## (0 1 0) Al4P3As surface in Cm, slab thickness = 9.8 Å
PBE+D3(BJ) results
IP: 5.42 eV

## (11-20) Ga2AlN3 surface in P3m1, slab thickness = 9.5 Å
DFT-PBE results
IP: 5.69 eV

## (11-20) InSc2N3 surface in P3m1, slab thickness = 6.9 Å
DFT-PBE results
IP: 3.71 eV

## Ga2TeSe in Cm, 2D sheet, 1L nanosheet
DFT (LDA) results
remark: doubtful
IP: 5.54 eV

## AlGa5Se6, 2D sheet
PBE0@PBE results
remark: doubtful
IP: 6.61 eV

## CdZnS2, (11-20)-oriented slab, ca. 8 Å thick, in the ordered crystal's own setting
SCAN results
IP: 6.41 eV

## (10-10) hexagonal cadmium(II) telluride surface, slab thickness = 8.1 Å
PW91 results
IP: 5.38 eV
measured: CdTe (phase not stated): ionisation energy = 5.78 eV (p-type, quoted as hole affinity)

## Sn3H, sheet
DFT (r2SCAN) results
IP: 4.61 eV

## (11-20) Mg2HgZnTe4 surface in R3m, slab thickness = 9.1 Å
RPBE results
IP: 5.37 eV

## tetragonal BiOCl in P4/nmm, sheet, 2 layers
DFT (LDA) results
IP: 7.70 eV

## (10-10) wurtzite SiGe surface in P6_3mc, 10.3 Å thick hydrogen-passivated film
PBE0@PBE results
IP: 5.10 eV

## GaSe, sheet
revPBE+D3(BJ) results
IP: 5.74 eV

## brucite H2MgO2 in P-3m1, 2D sheet, 1L nanosheet
TPSS results
IP: 4.51 eV

## In2AlAs3 in Imm2, (010) surface, 12.6 Å film
DFT-PBEsol results
IP: 4.98 eV

## open-framework elemental silicon (Si24) in Cmcm, (0 0 1) surface plane, 12.8 Å thick hydrogen-passivated film
AM05 results
IP: 4.30 eV

## GaAl4P4As in R3m, (11-20) surface, 3.9 Å film
AM05 results
IP: 5.69 eV

## (1 0 0) Cd2ZnS2Se surface in I-4m2, slab thickness = 8.1 Å
PBE0@PBE results
IP: 6.73 eV

## (1 1 0) zinc-blende indium monobismuthide surface, slab thickness = 9.7 Å
DFT-PBE results
IP: 4.15 eV

## (1 1 0) zinc-blende ZnO surface, slab thickness = 9.7 Å
DFT-PBEsol results
IP: 6.03 eV
measured: ZnO (P63mc): ionisation energy = 7.3 eV (n-type, depends on adsorbed gases)

## (0 1 0) cotunnite-type calcium dihydride surface in Pnma, slab thickness = 7.1 Å
DFT-PBEsol results
IP: 4.54 eV

## (1 1 0) Si2CGe surface in Pmn2_1, slab thickness = 12.7 Å
DFT-PBE results
IP: 4.64 eV

## InGa4Sb5 in R3m, (11-20) surface, 8.8 Å film
DFT-PBEsol results
IP: 4.56 eV

## (1 1 0) α-thorium(IV) silicate surface, slab thickness = 10.1 Å
DFT-PBEsol results
IP: 7.06 eV

## WSSe, neutral S-on-W antisite in a sheet, 36-atom cell
DFT-PBE results
remark: doubtful
IP: 4.75 eV

## Ga2Te3 in R-3m, (11-20) surface, 8.1 Å film
DFT-PBEsol results
IP: 5.26 eV

## (1 0 0) hafnium dioxide surface in P4_2/nmc, slab thickness = 14.4 Å
HSE06@PBE results
IP: 6.97 eV

## Hf2S3Se, sheet
WC results
IP: 6.06 eV

## (11-20) CuPt-ordered In2PAs surface in R3m, slab thickness = 4.2 Å
DFT-PBEsol results
IP: 5.24 eV

## (11-20) MgCdTe2 surface in R3m, slab thickness = 9.3 Å
PBE+D3 results
IP: 5.59 eV

## zinc-blende GaP in F-43m, (110) surface, 11.7 Å film
DFT-PBE results
IP: 5.32 eV
measured: ionisation energy = 5.95 eV ((110) face)

## plumbous oxide in P4/nmm, 2D sheet, 2 ML
DFT (LDA) results
IP: 4.62 eV

## (11-20) Mg3ZnO4 surface in R-3m, slab thickness = 7.6 Å
HSE06+D3(BJ)-ATM results
IP: 5.49 eV